Calculations on Sb substituting for Se (site 2 of 4) in RbKSe3 in P1 (1 in 18) with DFT-PBEsol yield a substitution energy E_sub of 1.3 eV. With DFT-PBE, we obtain for TiAl2 in #11 a D(E) averaged from about 0.4 eV below to about 0.4 eV above E_F of 0.689 states/eV per atom. Calculations on a freestanding sheet of InGa3Te4 with DFT (r2SCAN) yield a ⟨d_NN⟩ of 2.601 Å, a separation of the outermost nuclei along the surface normal of 5.235 Å, a cell parameter a of 4.149 Å, a lattice parameter b of 7.192 Å, an average distance between In and its 4 nearest neighbours of 2.764 Å and an average distance between Ga and its 4 nearest neighbours of 2.642 Å. Calculations on InAlGa2O6 in #146 with DFT (r2SCAN) yield an E_f of -2.3 eV atom⁻¹. With DFT-PBEsol, we obtain for the (100) surface of CoSb2O6 in P42/mnm (4.7 Å film) a total magnetic moment per atom of 0.3 Bohr magnetons per atom. Calculations on the (110) surface of stishovite (SiO2) in P42/mnm (15.0 Å film) with DFT (LDA) yield a valence band maximum below the vacuum level of 8.2 eV. Measurements on SiO2 (amorphous) find an ionisation energy of 9.4 eV. With DFT-PBE, we obtain for a ScIn3Te4(100) slab in #121 (d_slab = 8.3 Å) a valence band maximum below the vacuum level of 5.0 eV. Calculations on 1T-platinum ditelluride with rSCAN (remark: doubtful) yield a D(E) averaged from about 0.4 eV below to about 0.4 eV above E_F of 0.350 states/eV per atom. With DFT-PBEsol, we obtain for Cl on the S site in antifluorite lithium sulfide in #225 (12.5% Cl doping) (remark: doubtful) a total spin moment m_s of the cell of 0.250 μB and a largest local spin magnetic moment μ_spin of 0.002 μB. Calculations on a neutral Si interstitial in silicon carbide in #156 (Si-rich case, periodic cell with 40 atoms) with vdW-DF-cx (remark: doubtful: it includes the strain energy of another functional's geometry) yield a ΔE_f of 9.9 eV. With DFT-PBEsol, we obtain for V substituting for Ti in rutile TiO2 in P42/mnm (1 in 8) (remark: doubtful) a computed largest energy gap near the Fermi level of 1.194 eV. In the lab, undoped TiO2 (rutile, P42/mnm) shows a band gap of 3.0 eV. Calculations on a neutral In-on-Ga antisite in CuAu-I ordered InGaAs2 in P-4m2 (32-atom cell, from the pure elements) with MACE-MPA-0 (machine-learned potential) yield a ΔE_f of 0.2 eV. With DFT (r2SCAN), we obtain for CoCuAl2 in #123 a D(E) averaged from about 0.4 eV below to about 0.4 eV above E_F of 0.288 states/eV per atom, a spin polarization ratio near the Fermi energy of -2.33 % and a largest local spin magnetic moment μ_spin of 0.773 μB. Calculations on a freestanding sheet of BiSc3Se2Te3S with DFT (LDA) (remark: doubtful) yield an electron affinity (EA) of 5.3 eV. Calculations on a neutral Ni vacancy in NiCuZn2 in #47 (supercell size: 32 atoms, reference: pure elements) with SevenNet-l3i5 (machine-learned potential) yield a ΔE_f of 0.8 eV. Calculations on a neutral Pt vacancy in Pt2ZnAg in #123 (supercell size: 32 atoms, reference: pure elements) with PET-OMat-S (machine-learned potential) yield a ΔE_f of 1.0 eV. Calculations on NiAuSn6Bi2 in #5 with PET-OMat-S (machine-learned potential) yield a G_VRH of 13.72 GPa, a modulus of elasticity (Hill average) of 37.68 GPa and a Hill-averaged Poisson ratio of 0.374. With DFT-PBEsol, we obtain for a TiPdSi2(010) slab in #31 (d_slab = 5.7 Å) (remark: doubtful) a D(E) averaged from about 0.2 eV below to about 0.2 eV above E_F of 0.544 states/eV per atom. With DFT-PBE, we obtain for zinc blende gallium arsenide in #216 an E_f of -0.3 eV atom⁻¹. In experiments on it, the formation enthalpy is -71 kJ/mol, or -0.368 eV/atom (298 K). Calculations on neutral Sn on the Ge site in GeSiCSn in #156 (36 atoms per supercell) with DFT-PBEsol yield a D(E) averaged from about 0.4 eV below to about 0.4 eV above E_F of 0.113 states/eV per atom. Calculations on a Mn3Pt(0001) slab in #194 (d_slab = 8.0 Å) with revPBE (remark: doubtful) yield a D(E) averaged from about 0.2 eV below to about 0.2 eV above E_F of 0.761 states/eV per atom. Calculations on a neutral W vacancy (site 2 of 2) in W3MoSi8 in P2/m (24-atom cell) with DFT (LDA) yield a D(E) averaged from about 0.4 eV below to about 0.4 eV above E_F of 0.117 states/eV per atom. Calculations on a (110) film of FeCo (about 10 Å thick) with DFT (r2SCAN) yield an electron work function of 4.9 eV. Calculations on antimony phosphate in #11 with MACE-MPA-0+D3(BJ) (machine-learned potential) yield a volume per atom of 14 A^3/atom. With DFT (r2SCAN), we obtain for Pb on the Pt site in Cu6Ir3Pt in #187 (25% Pb doping) a D(E) averaged from about 0.4 eV below to about 0.4 eV above E_F of 0.735 states/eV per atom. Calculations on a CsCl-type thallium iodide(110) slab (d_slab = 14.9 Å) with SCAN yield a valence band maximum below the vacuum level of 5.8 eV. As measured, TlI (Cmcm) has an ionisation energy of 5.6 eV (photoelectric emission). With DFT-PBEsol, we obtain for a Ti3TaNi2Al6(100) slab in #10 (d_slab = 20.2 Å) an electron work function of 4.8 eV. Calculations on a PtSeTe(11-20) slab in #164 (d_slab = 3.9 Å) with DFT-PBE yield a ⟨d_NN⟩ of 2.495 Å, a vertical distance between the film's topmost and bottommost nuclei of 2.382 Å and a minimum nearest-neighbour distance of 2.418 Å. With PET-OMat-S (machine-learned potential), we obtain for Al4AsP3 in P-43m a volume per atom of 22 A^3/atom. With DFT-PBEsol, we obtain for the (100) surface of Fe2Ni3 in C2/m (3.6 Å film) a total magnetic moment per atom of 1.6 Bohr magnetons per atom. With HSE03, we obtain for CdHgSSe in #160 a computed smallest direct gap of 0.597 eV. With DFT-PBEsol, we obtain for α-sodium disulfide in #189 a cell parameter a of 7.589 Å and a c-axis length of 5.268 Å. Experimentally, it has a = 7.629, c = 5.394 Å (X-ray rotation and powder photographs).